K3Cu3Th2S7 in Cmcm, on the r2SCAN structure / r²SCAN0 / theoretical least direct gap: 3.22 eV [expt.: optical gap 2.49 eV (at an unstated temperature, by optical spectroscopy)]
pyrite-type RuS2, on the r2SCAN structure / LC-ωPBE / theoretical band gap: 6.64 eV [expt.: band gap 1.4 eV (laurite, approximate value)]
jadarite (NaLiHSiB3O8) / optB88-vdW / volume: 9.9 Å³ per atom [expt.: volume 9.90 Å³/atom (298 K, diffraction)]
rock-salt RbF in Fm-3m / GGA-PBE (remark: of the electrons alone, at long wavelengths) / refractive index: 1.44 / birefringence: 0.000 [expt.: refractive index 1.396 (cubic, at 589 nm)]
Heusler Ru2HfSn in Fm-3m / BLYP / theoretical band gap: 0.00 eV
layered LiVO2 / vdW-DF3-opt2 / formation energy: -2.44 eV per atom
Na3Sn2ClF6 in R-3c / LAK / formation energy: -2.68 eV per atom
AlB2-type CrB2 in P6/mmm / r²SCANh / isotropic shear modulus: 198 GPa / isotropic Young's modulus: 456 GPa / isotropic Poisson's ratio: 0.151 / elastic constant C11: 625 GPa / elastic constant C12: 87.6 GPa / elastic constant C13: 51.8 GPa [expt.: shear modulus 175 GPa (single crystal, 300 K, rectangular parallelepiped resonance), Young's modulus 540 GPa, Poisson's ratio 0.207 (300 K, Hill average of measured elastic constants), C11 583.7 GPa (single crystal, 300 K, rectangular parallelepiped resonance), C12 117.3 GPa (single crystal, 300 K, rectangular parallelepiped resonance), C13 119.7 GPa (single crystal, 300 K, rectangular parallelepiped resonance)]
CoP in Pnma / LAK / volume: 11.7 Å³ per atom [expt.: volume 11.66 Å³/atom (diffraction)]
B1 CaS / r²SCANh (remark: without LO-TO splitting) / highest zone-center phonon frequency: 230 cm⁻¹ [expt.: highest zone-centre phonon 229 cm⁻¹ (single crystal, infrared reflection)]
CsCl-type RuGa / PBE+D3 / formation energy: -0.33 eV per atom [expt.: formation enthalpy -70.8 kJ/mol (powder, high-temperature direct synthesis calorimetry)]
InSb / vdW-DF-cx / longitudinal speed of sound: 3.47 km/s / transverse speed of sound: 1.87 km/s / Debye temperature: 189 K [expt.: longitudinal speed of sound 3.4 km/s, transverse speed of sound 1.91 km/s (293 K), Debye temperature 208 K (from elastic constants)]
AgAsSe2 in R-3m / r²SCAN+rVV10 / formation energy: -0.10 eV per atom [expt.: AgAsSe2 (phase not stated): formation enthalpy -54.4 kJ/mol (298 K, EMF)]
alpha-CdSO4 in Pmn21 / r²SCAN+D3 / formation energy: -1.56 eV per atom [expt.: formation enthalpy -933.2 kJ/mol, or -1.612 eV/atom (powder, standard thermochemical table)]
sillenite-type Bi12GeO20 / B3LYP / static dielectric constant: 67.9 [expt.: static permittivity 40 (cubic, single crystal)]
Y2Mo4O15 in P21/c / optB86b-vdW / lattice constant a: 6.789 Å / lattice constant b: 9.633 Å / lattice constant c: 10.538 Å / cell angle β: 105.57 degrees [expt.: a = 6.811, b = 9.583, c = 10.512 Å (monoclinic, single crystal, 293 K, single-crystal X-ray diffraction, on the paper's own axes)]
half-Heusler HfNiSn in F-43m / vdW-DF3-opt2 / elastic constant C33: 252 GPa / elastic constant C44: 75.3 GPa / elastic constant C66: 75.3 GPa
rhombohedral perovskite LaAlO3 / HSEsol / formation energy: -3.56 eV per atom [expt.: formation enthalpy -3588 kJ/mol for La2Al2O6 (298 K)]
Heusler Fe2VSn / PBE+D3 / formation energy: -0.09 eV per atom
LuCd4O(BO3)3 in Cm / vdW-DF-cx / volume: 11.7 Å³ per atom [expt.: volume 11.77 Å³/atom (293 K, diffraction)]
fluorite-type SrCl2 / r²SCANh / bulk modulus: 38 GPa [expt.: bulk modulus 36.2 GPa]
B11 TiAg in P4/nmm / HSE / formation energy: -0.04 eV per atom [expt.: formation enthalpy -3.199 kJ/mol (powder, direct synthesis calorimetry)]
chalcopyrite CuInSe2 in I-42d / r²SCAN+D4 / formation energy: -0.55 eV per atom [expt.: formation enthalpy -200 kJ/mol]
L21 Co2MnSi / r²SCAN / net magnetic moment: 1.25 μB per atom [expt.: saturation moment per atom 1.25 μB (L2_1 Heusler)]